crystal	symmetry	case	method	remark	result	observed
BaPtInSn2	Imm2	-	r²SCAN+D3(BJ)+SOC	-	DOS within ~0.2 eV of E_F 0.390 states/eV per atom	-
K₂GeMoN₄	No. 82	-	PBEsol	-	mean atomic volume 16.4 Å^3/atom	-
LaLuO₃	No. 62	biaxially strained by +2% in the (001) plane	HSE06	-	computed energy gap 6.29 eV	LaLuO3 (Pnma): optical gap 5.6 eV (at an unstated temperature, on a single crystal)
HfZr₂SiO₈	No. 121	-	PBEsol	-	mean atomic volume 10.6 Å^3/atom	-
GaB₃As₂PSb	No. 8	-	PET-OMat-S (machine-learned potential)	-	G_VRH 70.80 GPa; Young's modulus E in the Hill approximation 172.6 GPa; VRH Poisson's ratio 0.219; H_V (empirical estimate) 10.69 GPa; aggregate compressional wave velocity V_P 6.256 km/s; transverse sound velocity v_t of the polycrystalline aggregate 3.754 km/s	-
MnTiF₆	No. 225	ε_[111] = +2%, uniaxial	r2SCAN	-	largest atomic spin magnetic moment 4.409 μ_B; ΔE vs. the undeformed cell 0.812 meV atom⁻¹; uniaxial tensile stress (negative in compression) 0.858 GPa	-
hexagonal ZrP	No. 194	-	PET-MAD-S 1.6 (machine-learned potential)	-	mean atomic volume 18.7 Å^3/atom	ZrP (Fm-3m): volume 18.30 Å³/atom (diffraction)
Zn₃Ga₂Se₆	No. 146	-	HSE06	-	computed direct band gap 2.261 eV	-
LaCu4In	Cmmm	-	HSE06	-	bulk elastic modulus 84 GPa	-
BeHgZn₃S₅	No. 160	-	r2SCAN	-	directional harmonic mean hole mass ⟨1/m_h*⟩⁻¹ 0.596 m₀	-
Y₃Zn₂Ga	No. 164	-	LDA	-	mean atomic volume 21.1 Å^3/atom	-
Nb₂Ru	No. 164	-	HSE06	-	E_form -0.38 eV/atom	-
NbPd₃Zn₂	No. 123	-	MACE-MPA-0 (machine-learned potential)	-	E_form -0.49 eV/atom	-
Sr₄TeSe₃	No. 166	-	PBEsol	-	directional harmonic mean hole mass ⟨1/m_h*⟩⁻¹ 0.475 m₀; G_VRH 27.11 GPa; Young's modulus E in the Hill approximation 67.11 GPa; C11 76.42 GPa; C12 21.72 GPa	-
TaRhNi	P63/mmc	-	LDA	-	mean atomic volume 13.4 Å^3/atom	-
GaAl₂N₂P	No. 156	-	SevenNet-l3i5 (machine-learned potential)	without LO-TO splitting	highest phonon wavenumber at q = 0 (without LO–TO splitting) 611 cm-1	-
K₂Ca₂SbBi	No. 99	-	AK13	-	computed energy gap 2.79 eV	-
CaMg₅As₄	No. 164	biaxially strained by -4.5% in the (10-10) plane	HSE06	-	lowest ω_opt(Γ) (< 0 if imaginary) 71.82 cm-1	-
MgNiP	No. 129	-	LDA	-	lowest ω_opt(Γ) (< 0 if imaginary) 142.8 cm-1	-
Pd₄SnBi	No. 216	lattice parameters set to Ag₄SnBi values	PBEsol	-	computed energy gap 0.00 eV	-
In₂Al₂As₃Sb	No. 8	-	r2SCAN	-	directional harmonic mean hole mass ⟨1/m_h*⟩⁻¹ 0.153 m₀	-
Zr2RuRh	Fm-3m	-	r2SCAN	-	E_form -0.76 eV/atom	-
InCu3S2	C2/m	-	PET-OMat-S (machine-learned potential)	-	E_form -0.18 eV/atom	-
HfZr₂	No. 189	-	PBEsol	-	mean atomic volume 22.2 Å^3/atom	-
TiHfTaGe₆	No. 3	-	HSE03	-	computed energy gap 0.00 eV	-
LiScSe₂	No. 164	-	PBEsol on HSE06 bands with spin–orbit coupling	-	orientation-averaged electron mobility at room temperature 40.88 cm²/(V s); ab-plane electron mobility μ_e at room temperature 48.53 cm²/(V s); c-axis electron mobility at room temperature 25.58 cm²/(V s); isotropically averaged hole mobility (T = 300 K) 71.25 cm²/(V s); μ_h in the basal plane at room temperature 100.1 cm²/(V s); mobility of holes in the c direction at room temperature 13.54 cm²/(V s)	-
AuSn2	R-3m	-	HSE06	doubtful	lowest ω_opt(Γ) (< 0 if imaginary) 102.0 cm-1	-
IrSF	R3m	-	optB88-vdW	-	mean atomic volume 15.7 Å^3/atom	-
Pb3O4	Pbam	+3% uniaxial strain along [010]	r2SCAN	-	computed energy gap 1.30 eV	unstrained Pb3O4 (red lead, P42/mbc): band gap 2.14 eV
VRu	No. 123	-	HISS+SOC	-	DOS within ~0.2 eV of E_F 0.848 states/eV per atom; mean Fermi speed 4.786 10⁵ m/s	-
Pb₄SSe₂Te	No. 160	at a pressure of 6 GPa	GFN1-xTB (tight binding)	-	lowest ω_opt(Γ) (< 0 if imaginary) 45.92 cm-1	-
NaAgHgGeSSe3	P1	-	LDA	-	computed energy gap 0.24 eV	-